Tl₂Li₂SeTe [P4mm, No. 99] (at the lattice parameters of K₂Li₂SeTe) was studied in rSCAN, where its computed band gap E_g equals 1.09 eV.

Within SOGGA11, ScFeC2 [Amm2] is found to have a computed band gap E_g of 0.00 eV.

Within HISS, the tantalum palladium sulfide Ta₂PdS₆ [C2/m, No. 12] ((001) in-plane biaxial strain of +1.5%, no out-of-plane cell relaxation) is found to have a computed band gap E_g of 0.78 eV. Measurements on Ta2PdS6 (C2/m) find a band gap of 0.82 eV (nanostructure, 3 layers).

AgAlGeO₄ [I4̄, No. 82] ((001) in-plane biaxial strain of +2.4%, no out-of-plane cell relaxation) was studied in DFT-HSE06, where its computed band gap E_g equals 2.44 eV.